Within DFT-r2SCAN, Re<sub>3</sub>Co in R-3m is found to have an average volume per atom of 13.5 A^3/atom.
V<sub>4</sub>Fe<sub>2</sub>Pt<sub>3</sub> in I4/mmm was studied in DFT-r2SCAN, where its average volume per atom equals 13.4 A^3/atom.
VZn in P4/nmm was studied in DFT-r2SCAN, where its average volume per atom equals 14.0 A^3/atom.
AgPb<sub>2</sub>Nb<sub>3</sub>O<sub>10</sub> in I4<sub>1</sub>/amd was studied in DFT-r2SCAN, where its average volume per atom equals 13.9 A^3/atom.
Within HSE06+D3, gamma-CsSnBr<sub>3</sub> is found to have an average volume per atom of 37.5 A^3/atom.
Within r2SCAN+U, K<sub>2</sub>Li<sub>3</sub>MnO<sub>4</sub> in P4<sub>2</sub>/nnm is found to have an average volume per atom of 13.0 A^3/atom.
Hf<sub>4</sub>Sb<sub>2</sub>N<sub>3</sub> in P-3m1 was studied in DFT-r2SCAN, where its average volume per atom equals 16.7 A^3/atom.
Within r2SCAN+U, Sr<sub>6</sub>Mn<sub>2</sub>Fe<sub>2</sub>O<sub>13</sub> in P4/mmm is found to have an average volume per atom of 12.9 A^3/atom.
Within DFT-r2SCAN, SrGa<sub>4</sub> in I4/mmm is found to have an average volume per atom of 21.0 A^3/atom. As measured, SrGa4 (I4/mmm) has a volume of 21.22 Å³/atom (120 K, diffraction).
HeSc2Hf3N6 in C2/m was studied in DFT-r2SCAN, where its average volume per atom equals 11.7 A^3/atom.
Ti2SnO6 in I41/amd was studied in r2SCAN+U, where its average volume per atom equals 12.2 A^3/atom.
Within DFT-HSE06, ReAl7In8Cu16S32 in No. 81 is found to have an average volume per atom of 20.1 A^3/atom.
Mg<sub>3</sub>Sc<sub>6</sub>Zr<sub>2</sub>Te<sub>14</sub>Se<sub>2</sub> in R3m was studied in DFT-r2SCAN, where its average volume per atom equals 31.3 A^3/atom.
Within DFT-r2SCAN, Na<sub>6</sub>WN<sub>4</sub> in P6<sub>3</sub>mc is found to have an average volume per atom of 14.7 A^3/atom.
Within DFT-r2SCAN, NiPd<sub>2</sub>AlSi<sub>2</sub> in Pnma is found to have an average volume per atom of 14.0 A^3/atom.
NdTaO<sub>4</sub> in Pbca was studied in DFT-r2SCAN, where its average volume per atom equals 14.8 A^3/atom. When NdTaO4 (C2/c) is measured, the volume is 13.12 Å³/atom (diffraction).
Within DFT-r2SCAN, Ni<sub>2</sub>PtB<sub>3</sub> in Cmcm is found to have an average volume per atom of 8.9 A^3/atom.
Within r2SCAN+rVV10, MgIn<sub>4</sub>Te<sub>4</sub> in P-3m1 is found to have an average volume per atom of 29.1 A^3/atom.
Within DFT-r2SCAN, Ba2Pt4CuSb3 in C2 is found to have an average volume per atom of 23.2 A^3/atom.
Within r2SCAN+rVV10, EuCu8Cd3Ge4Te4Se12 in Pm is found to have an average volume per atom of 24.3 A^3/atom.
Within DFT-r2SCAN, NiW<sub>4</sub>S<sub>8</sub> in P2<sub>1</sub>/m is found to have an average volume per atom of 17.9 A^3/atom.
CsLa<sub>8</sub>AlTi<sub>3</sub>Ta<sub>8</sub>O<sub>40</sub> in P-1 was studied in DFT-r2SCAN, where its average volume per atom equals 16.0 A^3/atom.
Within optB86b-vdW, Na<sub>6</sub>BiNb<sub>5</sub>F<sub>36</sub> in P1 is found to have an average volume per atom of 14.6 A^3/atom.
Within DFT-r2SCAN, BeZr<sub>2</sub>SiTe<sub>2</sub> in P-4m2 is found to have an average volume per atom of 22.8 A^3/atom.